DFT results

compound, symmetry, system, lab value, theory, remark, result
tetragonal Ru2PtGa3, P4/mmm, -, -, r2SCAN+rVV10+SOC, -, density of states within about 0.2 eV of the Fermi level 0.388 states/eV per atom
Cd5Zn3Se2Te6, R3m, -, -, SCAN+rVV10, -, calculated widest gap near the Fermi level 0.418 eV; calculated gap between filled and empty levels 0.418 eV
monoclinic Mg8Pt2Ni, C2/m, -, -, SOGGA, doubtful: it includes the strain energy of another functional's geometry, energy of formation -0.3 eV/atom
tetragonal SrMg2PtIn, I4mm, "neutral vacancy on the Sr sublattice, 25-atom cell, from the pure elements", -, DFT-r2SCAN, -, defect formation energy 2.2 eV
triclinic In2Ga6AsSb7, P1, "substitutional Sn impurity at the In site (site 2 of 2), 1 in 6", -, DFT-HSE06, -, calculated gap between filled and empty levels 0.000 eV
orthorhombic Fe2GeO5, Cmcm, "(0 0 1) facet, 4.7 Å film", -, DFT-r2SCAN, -, density of states within about 0.2 eV of the Fermi level 0.314 states/eV per atom; spin polarisation near the Fermi level 99.95 %; largest spin moment on one atom 3.244 μB
rhombohedral Ca3MgO8, R-3, -, -, SevenNet-l3i5 (machine-learned potential), -, volume 12 Å³/atom
tetragonal VNi2Ga, I4/mmm, "(1 0 0) facet, 3.9 Å film", -, HSEsol, -, calculated band gap 0.0 eV
hexagonal MnCoGe, P6_3/mmc, -, "ordered moment 2.4 μB (hexagonal Ni2In-type, for Mn, NMR)", DFT-r2SCAN, -, density of states within about 0.4 eV of the Fermi level 0.467 states/eV per atom; spin polarisation near the Fermi level -8.01 %; largest spin moment on one atom 3.657 μB
rhombohedral In5As2Sb3, R-3m, "(11-20) facet, 4.1 Å film", -, DFT-HSE06, doubtful: it includes the strain energy of another functional's geometry, surface energy 0.2 J/m2
trigonal Ti2TaMo3, P3m1, "neutral vacancy on the Mo sublattice (next to 3 Mo, 3 Ta and 2 Ti), 36-atom cell, from the pure elements", -, DFT-PBEsol, -, defect formation energy 3.2 eV
Hf2Zr7, P-62m, "(10-10) surface, 7.5 Å film", -, DFT-PBEsol, -, work function 4.2 eV
tetragonal CrHfCN, P4/mmm, "substitutional P impurity at the C site, 1 in 8", -, DFT-r2SCAN, doubtful: it includes the strain energy of another functional's geometry, substitution energy 1.5 eV
tetragonal Ag2CdI4, I-42m, "(1 0 1) facet, 5.7 Å film", -, DFT-r2SCAN, -, ionization energy 6.3 eV
Sr2Cu3Se2O2, I4/mmm, -, -, r2SCAN+D3(BJ), "doubtful: a missing or small moment may come from starting with too little spin, or none", density of states within about 0.4 eV of the Fermi level 0.272 states/eV per atom
orthorhombic Ba2Pt3Ga, Pmm2, "substitutional Ge impurity at the Ga site, 1 in 4", -, DFT-PBEsol, -, density of states within about 0.4 eV of the Fermi level 0.508 states/eV per atom
orthorhombic Ta3NbW3, Amm2, -, -, DFT-r2SCAN, -, density of states within about 0.4 eV of the Fermi level 0.801 states/eV per atom; energy of mixing from Ta4W3 and Nb4W3 in the I4/mmm structure 0.199 meV/atom
orthorhombic Cd2OS, Cmc2_1, "(1 1 0) facet, 7.0 Å film", -, DFT-HSE06, -, mean distance to the nearest neighbour 2.210 Å; distance between the film's outermost nuclei 6.712 Å; shortest distance between two atoms 2.079 Å
Cu3AsS4, P-43m, "P substituting for As, 1 in 4", -, DFT-PBEsol, -, density of states within about 0.4 eV of the Fermi level 0.390 states/eV per atom
cubic TiWMoAl, F-43m, "(1 1 0) facet, 6.6 Å film", -, SOGGA, -, work function 4.5 eV
Sc2S2Se, Immm, "(100) surface, 14.9 Å film", -, GAM, -, ionization energy 5.1 eV
tetragonal MoPt, P4/mmm, -, -, DFT-PBEsol, -, calculated band gap 0.0 eV
cubic Ba2IrNiO6, Fm-3m, "substitutional Cu impurity at the Ni site, 1 in 4", -, DFT-PBEsol, -, substitution energy 0.5 eV
tetragonal Fe2Al3, I4/mmm, -, -, DFT-r2SCAN, -, density of states within about 0.4 eV of the Fermi level 0.839 states/eV per atom; spin polarisation near the Fermi level -18.32 %; largest spin moment on one atom 0.117 μB
Ta5W6Mo, Immm, "(001) surface, 13.5 Å film", -, SevenNet-0 (machine-learned potential), -, surface energy 3.1 J/m2
triclinic Ga6N2PAs3, P1, "neutral O at an interstitial site, 24-atom cell", -, DFT (LDA), -, density of states within about 0.4 eV of the Fermi level 0.075 states/eV per atom
monoclinic Mg3Cd3SSe5, Cm, -, -, SevenNet-0 (machine-learned potential), -, bulk modulus 46 GPa
tetragonal BaPbCa2SbBiS, I4mm, -, -, MACE-MPA-0 (machine-learned potential), doubtful: the cell and its end members may not have kept one structure, energy of mixing from Ba2Ca2SbBiS and Pb2Ca2SbBiS in the I4mm structure -12.27 meV/atom
Ge2SnSiC6, Cm, -, -, DFT-PBEsol, -, density of states within about 0.4 eV of the Fermi level 0.192 states/eV per atom
orthorhombic BeSiN2, Pna2_1, "substitutional Zn impurity at the Si site, 1 in 8", -, DFT-PBEsol, -, net spin moment of the cell 2 μB; largest spin moment on one atom 0.241 μB
TiMo3N4, P63/mmc, "C substituting for N (next to 6 Mo), 4.17% C", -, DFT-HSE06, -, density of states within about 0.4 eV of the Fermi level 0.373 states/eV per atom
monoclinic HgPH3, P2_1/m, "two-dimensional crystal, 3 layers", -, DFT-HSE06, -, ionization energy 5.0 eV